Pd₂AuSn in Fm3̄m, cubic was studied in LAK, where its average volume per atom equals 18.1 A^3/atom.

Within DFT-r2SCAN, Al₄NP₂As in Pmm2, orthorhombic (-1% axial strain in the [001] direction) is found to have a lowest optical phonon frequency at Γ (imaginary shown as negative) of 103.2 cm⁻¹.

Within optB88-vdW, SnSiS₄ in I4̄, tetragonal (remark: doubtful: it relaxed to a cell whose proportions differ from the given one's by over 8%) is found to have a hole eff. mass (directional harmonic avg.) of 0.755 m_0.

KBiO₂ in C2/c, monoclinic (under biaxial strain of +2% in the (010) plane) was studied in PET-MAD-S 1.6+D3(BJ) (machine-learned potential), where its E(ε) − E(0) equals 4.682 meV per atom and its avg. in-plane stress (+ = tension) equals 2.004 GPa.

Ge₂S₃Se in Cm, monoclinic was studied in rVV10, where its average volume per atom equals 26.9 A^3/atom.

Hf₂Mo in I4/mmm, tetragonal was studied in DFT (LDA), where its density of states N(E) averaged over approximately E_F ± 0.2 eV equals 1.399 states/eV per atom and its ⟨v_F⟩ equals 3.338 10⁵ m/s.

Within DFT-r2SCAN, YLu₃Sb₂S₂ in Cm, monoclinic is found to have a lowest optical phonon frequency at Γ (imaginary shown as negative) of 66.45 cm⁻¹.

HgSnZn₂Te₄ in C2/m, monoclinic was studied in PET-MAD-S 1.6 (machine-learned potential), where its bulk elastic modulus equals 47 GPa.

Within DFT-r2SCAN, CuInAl₃GaS₈ in R3m, rhombohedral is found to have a hole eff. mass (directional harmonic avg.) of 1.050 m_0.

Sr₂TiPbO₆ in C2/m, monoclinic was studied in SOGGA, where its formation energy equals -2.47 eV atom⁻¹.

Within DFT-HSE06, CsLi₂Bi in Pmmn, orthorhombic is found to have an average volume per atom of 33.6 A^3/atom.

Cd₂SeTe in R3m, rhombohedral (-2% axial strain in the [0001] direction) was studied in DFT-r2SCAN, where its average volume per atom equals 31.7 A^3/atom.

Experiment gives unstrained PdNiF6 (LiSbF6 type, R-3) a saturation moment per atom of 0.177 μB (4.2 K, magnetization vs 1/H). Within r²SCANh, PdNiF₆ in R3̄, rhombohedral (sheared by +1.5% between the [0001] and [112̄0] axes) is found to have a net magnetization of 0.25 μB/atom.

IrRh2 in I4/mmm was studied in MS2, where its average volume per atom equals 13.6 A^3/atom.

Within MACE-MPA-0 (machine-learned potential), BAl₃N₂P₂ in P3m1, trigonal is found to have a formation energy of -0.36 eV atom⁻¹.

Within HSE03, Cu2HfP2 in P-3m1 (remark: without LO-TO splitting) is found to have a highest optical phonon frequency at Γ of 350 cm⁻¹.

Al₃GaS₄Te₂ in Cm, monoclinic was studied in DFT-r2SCAN, where its ρ equals 3.429 g/cm³, its average distance from each atom to its closest neighbor equals 2.325 Å, its a-axis lattice constant equals 13.22 Å, its b equals 3.843 Å, its c lattice constant equals 11.35 Å and its angle between the a and c axes of the conventional cell equals 116.3 degrees.

Within rev-vdW-DF2, TiNbSe₄ in P3̄m1, trigonal is found to have a lowest optical phonon frequency at Γ (imaginary shown as negative) of 27.22 cm⁻¹.

Within DFT-PBEsol, BiGaSeO6 in P312 (on the lattice of BiGaTeO6) (remark: without LO-TO splitting) is found to have a highest optical phonon frequency at Γ of 626 cm⁻¹.

In experiments on KTaO3 (perovskite), the band gap is 3.5 eV (indirect). Within SOGGA11-X, KTaO3 in Amm2 is found to have a calculated energy gap of 5.63 eV.

Within DFT-PBEsol, InGa4Bi5 in I-4m2 is found to have a lowest optical phonon frequency at Γ (imaginary shown as negative) of 22.83 cm⁻¹.

Ni₂Cu₂Al in I4/mmm, tetragonal (under biaxial strain of +2% in the (001) plane) was studied in EAM (force field), where its E(ε) − E(0) equals 1.567 meV per atom and its avg. in-plane stress (+ = tension) equals 1.049 GPa.

Measurements on CaWO4 (tetragonal, I41/a) find a Debye temperature of 349.1 K (293 K, from elastic constants, Hill average of measured adiabatic single-crystal elastic constants). Within PET-OMAD-S (machine-learned potential), CaWO4 in P2/c is found to have a Debye temperature Θ_D from the average sound velocity of 329.7 K.

Experiment gives unstrained LaSeF (P4/nmm) a band gap of 2.2 eV. lanthanum fluoroselenide (LaSeF) in P4/nmm, tetragonal (using the YSeF cell parameters) was studied in DFT-r2SCAN, where its calculated energy gap equals 1.01 eV.

Ti₃WPd₂ in Cmmm, orthorhombic (pressurized to 1.5 GPa) was studied in r²SCAN+SOC, where its density of states N(E) averaged over approximately E_F ± 0.2 eV equals 0.900 states/eV per atom.

Within DFT-PBEsol, Rh₅Sn in Cmmm, orthorhombic (remark: doubtful: it relaxed to a cell whose proportions differ from the given one's by over 8%) is found to have an average volume per atom of 14.4 A^3/atom.

BaCaBi₂O₄I₂ in Amm2, orthorhombic (under biaxial strain of +3% in the (001) plane) was studied in DFT-PBEsol, where its static dielectric constant equals 19.0.

CaCu₂AlS₄ in I4̄2m, tetragonal was studied in DFT-PBEsol, where its average volume per atom equals 18.1 A^3/atom.

LaAgInGa₂ in C2, monoclinic was studied in DFT-PBEsol, where its average volume per atom equals 21.6 A^3/atom.

NaAg4Br5 in I4/mmm (on the lattice of NaAg4Cl5) was studied in DFT-r2SCAN, where its calculated E_g (direct) equals 3.123 eV.

Within optB86b-vdW, SnPtS₃Se in Cm, monoclinic (remark: doubtful: it includes the strain energy of another functional's geometry) is found to have a formation energy of -0.49 eV atom⁻¹.

SnSiO₄ in I4̄, tetragonal (under biaxial strain of +4.5% in the (001) plane, other dimensions fixed) was studied in DFT-PBEsol, where its calculated E_g (direct) equals 3.335 eV.